Formula  Space group  System  Theory  Average volume per atom [Å³/atom]  experiment
L12 Fe3Ni  -  -  SevenNet-l3i5 (machine-learned potential)  11.6  -
Rb2AuAlF6  Fm-3m  -  PBEsol+D3  15.5  -
LuNaSSe  I41md  -  r2SCAN+D3(BJ)-ATM  22.2  -
AgAsO3  C2/c  -  PBE  15.9  AgAsO3 (Pca21): volume = 13.57 Å³/atom (diffraction)
PdNiP  P-62m  -  TPSS  12.4  -
ordered HfSe0.75S1.25  Cm  -  PBE+D3(BJ)  22.7  -
PHF2  P212121  -1.5% biaxial strain in the (001) plane  vdW-DF-cx  11.5  -
AlB5N6  Amm2  -  PET-OMat-S+D3(BJ) (machine-learned potential)  10.1  -
Cu2MnGaSe4  I-4  under biaxial strain of +1.6% in the (001) plane  PET-OMat-S (machine-learned potential)  22.6  -
Be  P63/mmc  +1.6% biaxial strain in the (0001) plane  optB86b-vdW  8.2  unstrained Be (P63/mmc): volume = 8.11 Å³/atom (diffraction)
MgMn2SbBi  P3m1  -  LDA  19.3  -
Rb5LiSe3  P-62m  at 2 GPa  PET-MAD-S 1.6 (machine-learned potential)  33.9  -